With the Bethe-Salpeter equation (on r2SCAN's bands), we obtain for Ga(NH2)F2 in Imm2 a binding energy of the lowest singlet exciton by the Bethe-Salpeter equation of 1.090 eV, a height of the first bright exciton above the lowest singlet of 0.000 meV, a total oscillator strength of the first bright exciton of 4.32 per nm³, a best-polarised oscillator strength of the first bright exciton of 13.0 per nm³ and a height of the lowest singlet exciton above the lowest triplet of 258.3 meV.
Calculations on Zn(OH)F (zinc hydroxyfluoride) in Cc with r2SCAN yield a formation energy of -1.7 eV/atom.
Calculations on ordered Sr0.5Ca0.5PdH2 in P4mm with r2SCAN yield a plasma energy in r2SCAN of 4.12 eV, a resistivity at 300 K of a square wire 8 nm wide in r2SCAN of 11.1 μΩ cm, a phonon-limited resistivity at 77 K by Ziman's formula in r2SCAN of 1.41 μΩ cm, a rise of the phonon-limited resistivity with temperature at 300 K of 0.51 % per K, a Drude lifetime of the electrons at 300 K in r2SCAN of 27.7 fs and a ratio of the highest to the lowest resistivity by direction in r2SCAN of 119.28.
Calculations on Lu2CdTe4 (lutetium cadmium telluride) in Fd-3m with r2SCAN+rVV10 yield a lowest optical vibration at Γ of 37 cm⁻¹ and a top vibration frequency of 175 cm⁻¹.
Experimentally, MgTiO3 (R-3) has a highest zone-centre phonon of 714 cm⁻¹ (powder, 293 K, Raman spectroscopy). Calculations on geikielite (magnesium titanate) in R-3 with r2SCAN yield a highest zone-centre line's slope with pressure of 3.80 cm⁻¹ per GPa, a highest zone-centre line's Grüneisen parameter of 0.94, a highest Raman-active line's slope with pressure of 3.80 cm⁻¹ per GPa, a least Grüneisen parameter of a zone-centre line above 50 cm⁻¹ of 0.78, a bulk modulus under hydrostatic pressure of 177 GPa and a highest vibration at Γ, without the longitudinal shift of 717 cm⁻¹.
Calculations on ordered Ga0.75Al0.25N in Pmm2 with HSE06 yield a volume of 11 Å³/atom.
With r2SCAN, we obtain for AcCoN3 (actinium cobalt nitride) in C2/m a magnetic moment of 0.0 μB/atom.
Calculations on Zn4BeO5 (zinc beryllium oxide) in I-4 with r2SCAN yield a hole mass in the heaviest direction of 2.19 mₑ, a holes' distance to the next band at their edge of 0.00 eV, an electrons' least distance to the next band, among the states near their edge of 5.00 eV and a holes' least distance to the next band, among the states near their edge of 0.00 eV.
Calculations on the La-Co-In compound LaCoIn5 in P4/mmm with r2SCAN yield a density of 7.81 g/cm³, an energy above competing phases of 15 meV/atom and a cohesive energy of 3.28 eV/atom.
Calculations on Ga2AlSb3 (gallium aluminum antimonide) in Imm2 with r2SCAN yield a density of 5.07 g/cm³, an energy above competing phases of 3 meV/atom and a cohesive energy of 3.06 eV/atom.
Calculations on Mo3Si2 (molybdenum silicide) in P4/mbm with r2SCAN yield a magnetic moment of 0.0 μB/atom.
Calculations on CsMoAsO6 in Ima2 with G₀W₀@r2SCAN yield a computed excess of the least direct gap over the band gap by G0W0, before the exciton of 0.00 eV.
With r2SCAN+rVV10, we obtain for CaIn2P2 (calcium indium phosphide) in P6_3/mmc a hole mass in the heaviest direction of 0.80 mₑ, a holes' distance to the next band at their edge of 1.00 eV, an electrons' least distance to the next band, among the states near their edge of 0.11 eV, a holes' least distance to the next band, among the states near their edge of 0.90 eV, a mean mass of the heavier carrier of 0.30 mₑ and a contrast between the electrons' and the holes' directions of 6.0.
Calculations on La3AgGeSe7 in P6_3 with r2SCAN yield a density of 6.03 g/cm³, an energy above competing phases of -42 meV/atom and a cohesive energy of 4.64 eV/atom.
With r2SCAN+rVV10, we obtain for Cr2Se2BrCl in Pmm2 a formation energy of -1.1 eV/atom.
With PBEsol, we obtain for the Li-Ni-Al compound LiNiAl5 in P4/mmm a resistivity at 300 K of a square wire 8 nm wide of 22.9 μΩ cm.
With r2SCAN+rVV10, averaged at 300 K, we obtain for NaMn2AuP2 (sodium manganese gold phosphide) in I4mm a mean hole mass of 0.38 mₑ.
With G0W0 with spin-orbit coupling, we obtain for AuScO2 (gold scandium oxide) in P6_3/mmc a computed band gap of 3.2 eV.
With r2SCAN, we obtain for Lu4Nb3O12(AsO4) in P1 a volume of 12 Å³/atom.
With r2SCAN, we obtain for LaGaSb2 (lanthanum gallium antimonide) in C222_1 (element: Sb) a mean screening shift of Sb 3d5/2 of 0.08 eV.
With r2SCAN+rVV10, we obtain for BaSnTeS in P4/nmm a volume of 32 Å³/atom.
Calculations on NaZn2Ge2 (sodium zinc germanide) in I4/mmm with PBE yield a formation energy of -0.1 eV/atom.
Calculations on the Ti-Pd-In compound Ti3Pd8In5 in Pm-3m with r2SCAN yield a density of 9.76 g/cm³, an energy above competing phases of 5 meV/atom, a cohesive energy of 4.28 eV/atom and a states at Fermi level of 0.51 per eV per atom.
With r2SCAN, we obtain for Pb3I2Cl4 in P-3m1 an electronic permittivity of 4.70.